DFT results

When PbGeO3 (R-3) is calculated with r²SCAN, the bulk modulus is 34 GPa. Experimentally, PbGeO3 (Pm-3m) has a bulk modulus of 196 GPa (powder, Birch-Murnaghan fit to diamond-anvil-cell P-V data).

We ran HSE on SbSiTe3 (R-3) and found that its calculated least direct gap is 0.76 eV. As measured, it has a band gap of 0.6 eV (powder, optical absorption edge).